Computed values

Mg2TiO4 [P4122]
functional: HSE06, of the electrons alone, at long wavelengths
double refraction: 0.018
refractive index: 1.888
experiment: Mg2TiO4 (cubic, Fd-3m): refractive index 1.959 (at 589 nm)

bixbyite gadolinium sesquioxide
functional: DFT (r2SCAN)
average volume per atom: 15.8 Å³/atom
experiment: volume 15.70 Å³/atom (diffraction)

ZnAlBS₄ [I4̄]
functional: r2SCAN+rVV10
E_form: -0.90 eV atom⁻¹

CaIr2GaGe [P4/nmm]
functional: DFT (r2SCAN)
incompressibility: 146 GPa